According to r2SCAN, a (110) slab of tetragonal Fe$_{3}$Ti$_{5}$ (space group P4/mmm, tetragonal) has a work function of 4.49 eV.
According to r2SCAN, a (123) slab of orthorhombic Cu$_{3}$Ga$_{8}$Mg$_{3}$ (space group Immm, orthorhombic) has an E$_{surf}$ of 0.87 J m⁻².
At the r2SCAN level, calcite-type GaBO3 (space group R-3c) shows an incompressibility of 215 GPa.
At the GW (G₀W₀@HSE06) level, monoclinic Br$_{9}$Cs$_{2}$Ta$_{3}$ (space group C2/m, monoclinic) shows a theoretical band gap of 2.88 eV.
At the r2SCAN level, CoP3 (space group Im-3) shows a net magnetic moment μ of 0.00 Bohr magnetons per atom.
According to r2SCAN, Ti5CuSb3 (space group P63/mcm) has a mass density of 7.05 g/cm3, an E$_{compound}$ − E$_{competing}$ phases of -33 meV/atom, an E$_{coh}$ per atom of 4.43 eV atom⁻¹ and a total density of states (TDOS) at E$_{F}$ of 0.53 per eV per atom.
At the r2SCAN level, a (20$\bar{2}$1) slab of hexagonal Al$_{3}$Hf$_{2}$Ta$_{2}$ (space group P6/mmm, hexagonal) shows an E$_{surf}$ of 2.26 J m⁻².
At the r2SCAN+rVV10 level, monoclinic KMgPO$_{4}$·H$_{2}$O (space group Pc, monoclinic) shows a net magnetic moment μ of 0.00 Bohr magnetons per atom.
According to r2SCAN, DyFe5Al7 (space group Imm2, #44) (remark: 4f moments left out) has a largest atomic magnetic moment of 2.69 μ_B, a magnetisation μ$_{0M}$ of 0.65 T, a magnitude of the spin polarisation of the Fermi-level density of states of 26 % and an energy advantage of parallel spin alignment over the best alternative arrangement of 14 meV per magnetic atom. In the lab, DyFe5Al7 (alloy, I4/mmm) shows a saturation moment per atom of 0.1615 μB (2 K, magnetization along the easy [100] axis).
At the r2SCAN+DMFT at 600 K with a fixed double counting, paramagnetic level, rhombohedral Fe$_{6}$Ga (space group R$\bar{3}$m, rhombohedral) shows a PM-state E$_{gap}$ (DMFT) of 0.0 eV, a maximum DMFT instantaneous local moment √⟨m_z²⟩ of 2.52 μ_B and a largest PM-state long-lived site magnetic moment along one axis calculated with DMFT of 2.10 μ_B.
At the r2SCAN level, Sc2ZnN (space group P63/mmc) shows an incompressibility of 105 GPa.
At the r2SCAN level, cubic As$_{12}$Co$_{4}$Pr (space group Im$\bar{3}$, cubic) shows an enthalpy of formation of -0.35 eV atom⁻¹.
At the PBEsol+DMFT at 600 K with U = 12 eV level, orthorhombic AlFeO$_{5}$Ti (space group Cmc2$_{1}$, orthorhombic) (u: 12.0, double counting: following, bands: pbesol, kelvin: 600) shows a spectral weight on magnetic ions normalised to the total at the poorer edge of the DMFT energy gap, assigned 0 if there is no gap or a broad band sets it of 0.00 %.
According to r2SCAN, Ag2GaBS4 (space group I-4) has an enthalpy of formation of -0.48 eV atom⁻¹.
At the r2SCAN level, the (100) surface of γ-Ca2SiO4 (space group Pnma) shows an E$_{surf}$ of 1.08 J m⁻².
At the r2SCAN+U level, monoclinic nickel metasilicate (NiSiO$_{3}$) (space group C2/c, monoclinic) shows an enthalpy of formation of -2.35 eV atom⁻¹.
At the r2SCAN level, triclinic Fe$_{3}$Mn$_{4}$ (space group P1, triclinic) shows a largest atomic magnetic moment of 3.58 μ_B, a magnetisation μ$_{0M}$ of 1.10 T and a magnitude of the spin polarisation of the Fermi-level density of states of 24 %.
According to r2SCAN, orthorhombic Co$_{2}$Ni$_{3}$Th (space group Cmmm, orthorhombic) has an enthalpy of formation of -0.24 eV atom⁻¹.
According to r2SCAN, rhombohedral LiC$_{3}$O$_{3}$N$_{3}$H$_{3}$Cl (space group R3m, rhombohedral) has a mass density of 1.74 g/cm3, an E$_{compound}$ − E$_{competing}$ phases of -5 meV/atom and an E$_{coh}$ per atom of 4.87 eV atom⁻¹.
According to r2SCAN, a (01$\bar{1}$8) slab of rhombohedral Ga$_{2}$N$_{3}$Ti$_{5}$ (space group R$\bar{3}$m, rhombohedral) has a work function of 3.43 eV.
According to r2SCAN+rVV10, tetragonal Ag$_{2}$SiTe$_{4}$Zn (space group I$\bar{4}$, tetragonal) has a volume of 29.3 Å^3/atom.
According to derived from diffusion Monte Carlo on cohesion (with LDA's fixed nodes) and from the RPA on formation and cohesion (on r2SCAN's orbitals), HCl (space group Cmc21) has a RPA underestimation of the cohesive energy of 0.13 eV atom⁻¹.
At the G₀W₀@HSE06 with spin-orbit coupling level, PtTe (space group R-3m) shows a class margin from G₀W₀ quasiparticle energies of 0.07 eV.
At the r2SCAN+DMFT at 600 K with a fixed double counting level, orthorhombic BCoFe (space group Ima2, orthorhombic) (double counting: fixed, bands: r2scan, kelvin: 600) shows a spectral weight on magnetic ions normalised to the total at the poorer edge of the DMFT energy gap, assigned 0 if there is no gap or a broad band sets it of 0.00 % and an average long-lived magnetic moment of the Fe atoms from DMFT of 1.17 μ_B.
According to HSE06, orthorhombic calcium metatantalate (CaTa$_{2}$O$_{6}$) (space group Pbcn, orthorhombic) has a net magnetic moment μ of 0.00 Bohr magnetons per atom.
According to PBEsol+DMFT at 600 K with a fixed double counting, paramagnetic, orthorhombic AlFe$_{3}$Mn$_{2}$ (space group Cmmm, orthorhombic) (double counting: fixed, bands: pbesol, kelvin: 600) has a PM-state E$_{gap}$ (DMFT) of 0.0 eV, a long-time local moment from DMFT of 2.52 μ_B and a maximum DMFT instantaneous local moment √⟨m_z²⟩ of 3.03 μ_B.
According to r2SCAN, the (100) surface of Pb2ZrTiO6 (space group I4mm) has an E$_{surf}$ of 0.99 J m⁻².
According to r2SCAN+rVV10, rhombohedral CdGa$_{4}$Sb$_{4}$Se (space group R3m, rhombohedral) has an enthalpy of formation of -0.30 eV atom⁻¹.
At the r2SCAN level, tetragonal Nb$_{4}$O$_{6}$Sr (space group P4/mmm, tetragonal) shows a mass density of 6.52 g/cm3, an E$_{compound}$ − E$_{competing}$ phases of 12 meV/atom, an E$_{coh}$ per atom of 6.69 eV atom⁻¹ and a total density of states (TDOS) at E$_{F}$ of 0.21 per eV per atom.
According to r2SCAN, tetragonal P$_{4}$Si$_{3}$ (space group I$\bar{4}$2m, tetragonal) has a mass density of 2.59 g/cm3, an E$_{compound}$ − E$_{competing}$ phases of 21 meV/atom and an E$_{coh}$ per atom of 4.09 eV atom⁻¹.
At the r2SCAN+rVV10 level, a (10$\bar{1}$3) slab of CdI2-type magnesium diiodide shows an E$_{surf}$ of 0.22 J m⁻².
At the r2SCAN level, monoclinic Ni$_{7}$Pd$_{3}$ (space group C2/m, monoclinic) shows a largest atomic magnetic moment of 0.93 μ_B, a magnetisation μ$_{0M}$ of 0.65 T, a magnitude of the spin polarisation of the Fermi-level density of states of 78 % and an energy advantage of parallel spin alignment over the best alternative arrangement of 44 meV per magnetic atom.